DFT results

Formula & Symmetry & Case & experimental value & Functional & Remark & Result \\
\hline
BaHfNb2O8 & P-3m1 & - & - & HSE06 & - & calculated smallest direct gap 6.022 eV \\
Se2S & P21 & - & - & HSE06+D3 & doubtful: it relaxed to a cell whose proportions differ from the given one's by over 8% & calculated smallest direct gap 2.618 eV; hole mass (harmonic mean over directions) 1.131 m_e \\
cubic Xe (xenon) & Im-3m & - & Xe (Fm-3m): band gap 9.3 eV (exciton series limit in absorption and reflection) & rSCAN & - & calculated smallest direct gap 6.864 eV \\
orthorhombic ordered In0.5Ga0.25Al0.25N & Amm2 & -0.5% uniaxial strain along [100] & - & B3PW91 & - & calculated smallest direct gap 2.183 eV; median energy of the optical transitions 8.137 eV \\
tetragonal Sr5Ge3O8 & I4mm & - & - & HSE06 & - & calculated smallest direct gap 2.527 eV; median energy of the optical transitions 6.956 eV \\
tetragonal Li2CdSiSe4 & I-42m & - & - & HSE06 & - & calculated smallest direct gap 2.955 eV; hole mass (harmonic mean over directions) 1.220 m_e \\
Cu2SiSe3 & P21/c & - & - & M11 & - & calculated smallest direct gap 6.688 eV \\
wolframite-type gallium tantalate & P2/c & +3% biaxial strain in the (001) plane, other dimensions held & - & r2SCANh & - & calculated smallest direct gap 4.984 eV \\
trigonal CdS (cadmium sulphide) & P3m1 & - & CdS (hexagonal, P63mc): band gap 2.42 eV & HSE06 & - & calculated smallest direct gap 2.136 eV \\
orthorhombic Mg3MoN4 & Pmn2_1 & -0.75% biaxial strain in the (010) plane & - & HSE06 & - & calculated smallest direct gap 4.405 eV; energy relative to the unstrained cell 0.998 meV/atom; mean in-plane stress, positive in tension -1.529 GPa \\
kyanite (Al2SiO5) & P-1 & -3.6% biaxial strain in the (100) plane & unstrained Al2SiO5 (kyanite, P-1): band gap 9.4 eV (300 K, normal-incidence specular reflectance) & r2SCAN & - & calculated smallest direct gap 7.211 eV \\
BN & F-43m & -2% biaxial strain in the (111) plane & BN (hexagonal (h-BN), P63/mmc): smallest direct gap 6.4 eV (film, 300 K, photocurrent spectroscopy) & GW (G0W0 from PBE) & - & calculated smallest direct gap 10.63 eV \\
monoclinic NaHSe (sodium hydrogen selenide) & P2_1/m & - & - & HSE06 & - & calculated smallest direct gap 3.502 eV; shear modulus (Hill average) 7.19 GPa; Young's modulus (Hill average) 19.05 GPa; Poisson's ratio (Hill average) 0.324; longitudinal speed of sound in a polycrystal 3.088 km/s; transverse speed of sound in a polycrystal 1.576 km/s \\
orthorhombic ordered Hg0.25Zn0.75Se0.5Te0.5 & Pmm2 & - & - & optB88-vdW & doubtful: the gap is so narrow that the bands may be crossed or inverted & calculated smallest direct gap 0.138 eV \\
C28H26Ge2 & P-1 & - & - & PBEsol+D3(BJ) & - & calculated smallest direct gap 1.013 eV \\
monoclinic Al6AsP5 & Cm & -1% uniaxial strain along [001] & - & HSE06@PBE & - & calculated smallest direct gap 2.425 eV \\
C14H4S12 & P-1 & +2.4% biaxial strain in the (010) plane & - & HSE06+D3(BJ) & - & calculated smallest direct gap 2.090 eV; hole mass (harmonic mean over directions) 1.774 m_e \\
monoclinic AgSeO3 & P2_1/m & - & - & evGW0@PBEsol & - & calculated smallest direct gap 1.946 eV \\
tetragonal FeC4N6 & P4_2/mnm & - & - & DD-RSH-CAM & - & calculated smallest direct gap 5.593 eV \\
monoclinic ordered Cs2Zn0.5Cd0.5SbH & Pm & - & - & HSE06 & - & calculated smallest direct gap 1.914 eV \\
cubic SrZrIrAl & F-43m & - & - & WC & - & calculated smallest direct gap 0.966 eV \\
germanium-III & - & - & - & B1WC & - & calculated smallest direct gap 1.070 eV \\
orthorhombic In6PSb5 & Pmm2 & - & - & HSE06 & - & calculated smallest direct gap 0.184 eV \\
Ga3PAs2 & I-4m2 & - & - & HSE06 & - & calculated smallest direct gap 1.755 eV \\